First-principles data

HfNiSi₃ (P2/m, monoclinic)
functional: MACE-MPA-0 (machine-learned potential)
E_f: -0.53 eV per atom

cubic CaMnO₃
functional: r2SCAN+rVV10
remark: not the ground state
E_f: -2.64 eV per atom
measured: CaMnO3 (Pnma): formation enthalpy -1238 kJ/mol (powder)

C15 Bi₂Rb
functional: DFT (PBEsol)
remark: doubtful
E_f: -0.37 eV per atom

Ag₄Ba₂BiCa₂Sb₃ (Cm, monoclinic)
functional: PET-MAD-S 1.6 (machine-learned potential)
E_f: -0.84 eV per atom

Hg4Cd3Se2Te5 (R3m)
functional: DFT (PBEsol)
E_f: -0.26 eV per atom

C₂H₄N₂NiS₄ (P2₁/c, monoclinic)
functional: rVV10
E_f: -0.19 eV per atom

B₄Lu₂Rh₅ (Fmmm, orthorhombic)
functional: r2SCAN+SOC
E_f: -0.76 eV per atom

SeSnZn (P3m1, trigonal)
functional: OFR2
E_f: -0.20 eV per atom

NbO₄W (I4₁md, tetragonal)
functional: HSE06 hybrid DFT
remark: doubtful: it includes the strain energy of another functional's geometry
E_f: -2.25 eV per atom

VWMn4 (P-3m1)
functional: r2SCAN meta-GGA
remark: doubtful: a missing or small moment may come from starting with too little spin, or none
E_f: 0.19 eV per atom

BrCa₃Cl₂Sb (P4/mmm, tetragonal)
functional: r2SCAN meta-GGA
E_f: -2.10 eV per atom

Ag2ZnBr4 (Aem2)
functional: DFT (PBEsol)
E_f: -0.63 eV per atom

CuNbO₃ (R3̄, rhombohedral)
functional: MACE-MPA-0 (machine-learned potential)
E_f: -1.93 eV per atom

Co₃IrZr₂ (R3̄m, rhombohedral)
functional: N12
remark: doubtful: it includes the strain energy of another functional's geometry
E_f: -0.50 eV per atom

Cd₂In₃MnS₈ (R3̄m, rhombohedral)
functional: r2SCAN meta-GGA
E_f: -0.80 eV per atom

Mn₅Ta₄Ti (P4/mmm, tetragonal)
functional: DFT (PBEsol)
E_f: -0.29 eV per atom